First-principles data

| Formula | Symmetry | Case | Functional | Remark | Result | experimental value |
|---|---|---|---|---|---|---|
| Hf4SnGeSi2O16 | P-4m2 | +1.5% (001) biaxial strain | PBE | - | E_strained − E_unstrained 5.034 meV/atom; mean in-plane stress (negative in compression) 4.700 GPa | - |
| CsRbPtI6 | F-43m | -1.6% (111) biaxial strain | CHGNet 0.3.0 (machine-learned potential) | - | volume per atom 42.5 Å3/atom | - |
| orthorhombic bismuth metasilicate | Cmc21 | - | SevenNet-l3i5 (machine-learned potential) | - | volume per atom 14.5 Å3/atom | - |
| Al (aluminum) | - | P = 6 GPa | r2SCAN | - | DOS near EF (about ±0.2 eV) 0.334 states/eV per atom; mean Fermi velocity ⟨vF⟩ 15.39 10⁵ m/s; melting point 1480 K | Al (A1, Fm-3m) at ambient pressure: melting point 660 °C, or 933 K (approximate) |
| LaAlO3 (lanthanum aluminate) | Imma | under uniaxial strain of -1% in the [001] direction | PBEsol | - | unit-cell edge length a 5.343 Å; unit-cell parameter b 7.566 Å; c 5.309 Å; calculated density 6.620 g/cm^3; average nearest-neighbor distance 2.004 Å; shortest La nearest-neighbour distance 2.446 Å | unstrained LaAlO3 (pseudocubic perovskite, R-3c): density 6.51 g/cm³ (single crystal, 298 K) |
| B20 MnSi | P213 | -0.8% uniaxial strain along [111] | LDA | doubtful | DOS near EF (about ±0.2 eV) 0.960 states/eV per atom | - |
| BaSrTi2O6 | Cm | +2% biaxial strain in the (001) plane | HSE06 | - | calculated electronic band gap 3.73 eV | Ba0.5Sr0.5TiO3 (alloy, Pm-3m): optical gap 3.05 eV (film, spin-coated at 5500 rpm on Si, annealed at 850 C, Tauc plot from reflectance) |
| Cd2SSe | P4/mmm | - | PBEsol | - | unit-cell edge length a 3.909 Å; c 5.532 Å; calculated density 6.599 g/cm^3; average nearest-neighbor distance 2.764 Å | - |
| GaB3P4 | Cm | - | PET-MAD-S 1.6 (machine-learned potential) | - | Voigt–Reuss–Hill shear modulus 111.5 GPa; Young's modulus (Voigt–Reuss–Hill average) 263.8 GPa; VRH Poisson's ratio 0.183; Vickers hardness (empirical model) 16.83 GPa; longitudinal wave velocity of the polycrystalline aggregate 9.100 km/s; transverse wave speed cT in a polycrystalline solid 5.668 km/s | - |
| MoSSe | - | two-dimensional crystal, uniaxially strained by +1.2% along a shortest lattice vector | PET-OMAD-S (machine-learned potential) | - | E_strained − E_unstrained 1.440 meV/atom; σ2D (uniaxial, tensile positive) 1.313 N/m | - |
| AlTaO4 (aluminum tantalate) | C2/m | under uniaxial strain of -1.5% in the [010] direction | PET-MAD-S 1.6 (machine-learned potential) | - | E_strained − E_unstrained 2.495 meV/atom; tension-positive uniaxial stress -4.572 GPa | - |
| Mn2SeTe | C222 | - | MACE-MPA-0 (machine-learned potential) | doubtful | volume per atom 29.6 Å3/atom | - |
| PtCoOSe | R3m | under uniaxial strain of +2.25% in the [1-100] direction | PW91 | - | calculated electronic band gap 0.00 eV | - |
| WCrN2 | P-3m1 | - | PBE | - | calculated density 11.84 g/cm^3; average nearest-neighbor distance 2.085 Å; unit-cell edge length a 2.803 Å; c 5.438 Å; average Cr-site bond length (6 nearest neighbors) 2.055 Å | - |
| 3C-silicon carbide | F-43m | +4.5% (001) biaxial strain | Tersoff (force field) | - | volume per atom 10.9 Å3/atom | unstrained SiC (F-43m): volume 10.35 Å³/atom (diffraction) |
| NbFeCo3Cu3 | P-4m2 | - | WC | - | calculated electronic band gap 0.00 eV | - |
| Zr4ZnPbC2 | P-6m2 | - | PBE | - | calculated density 7.668 g/cm^3; average nearest-neighbor distance 2.502 Å; unit-cell edge length a 3.359 Å; c 14.66 Å; average Zr-site bond length (3 nearest neighbors) 2.303 Å | - |
| HfSiO4 (hafnium silicate) | F-43m | constrained to the GeSiO4 lattice | PBE | - | electron band mass 0.65 mₑ | - |
| anatase-type zirconia | I41/amd | - | PBE | - | E_f -3.38 eV/atom | ZrO2 (α, monoclinic, P21/c): formation enthalpy -263.04 kcal/mol (single crystal, 298.15 K) |
| GaP (gallium phosphide) | R-3m | - | PBEsol | - | volume per atom 20.7 Å3/atom | GaP (F-43m): volume 20.24 Å³/atom (diffraction) |
| SnGeSSe | Pmc21 | - | optB88-vdW | - | hole effective mass (harmonic mean over directions) 0.400 mₑ | - |
| bcc copper | - | - | EAM (force field) | - | C11 131.5 GPa; C12 145.8 GPa; C44 80.77 GPa | - |
| CsCl | P63/mmc | - | PBE | doubtful: it includes the strain energy of another functional's geometry | total energy with respect to the NaCl-type structure 44.24 meV/atom | - |
| BaMgFeH6 | F-43m | - | PBEsol | - | calculated density 3.927 g/cm^3; average nearest-neighbor distance 1.809 Å; unit-cell edge length a 7.231 Å; average Mg-site bond length (12 nearest neighbors) 2.566 Å | - |
| CrSi (chromium monosilicide) | P63/mmc | moments aligned ferromagnetically | r2SCAN | - | DOS near EF (about ±0.4 eV) 0.503 states/eV per atom; spin polarization near the Fermi level 32.42 %; maximum local spin moment 2.354 μB | - |
| TiPt3Si3Ge | Pm | +1% uniaxial strain along [010] | PBE | - | calculated electronic band gap 0.00 eV | - |
| KScTi2O6 | I-42m | - | PBEsol | - | E_f -2.95 eV/atom | - |
| Mg3ZnO4 | Cm | - | HSE06@PBE | - | calculated lowest direct bandgap 4.208 eV | - |
| Li4PbSe2I2 | P4/mmm | uniaxial [100] strain of +3.6%, laterally clamped | HSE06@PBE | - | calculated lowest direct bandgap 1.364 eV | - |
| PbSrNF | R3m | - | SevenNet-0 (machine-learned potential) | doubtful: it relaxed to a cell whose proportions differ from the given one's by over 8% | E_f -1.41 eV/atom | - |
| Cd3ZnTe2Se2 | Cmm2 | -0.5% (010) biaxial strain | PBE | - | volume per atom 31.0 Å3/atom | - |
| Zr6C5 | C2/m | - | r2SCAN | doubtful | volume per atom 14.4 Å3/atom | - |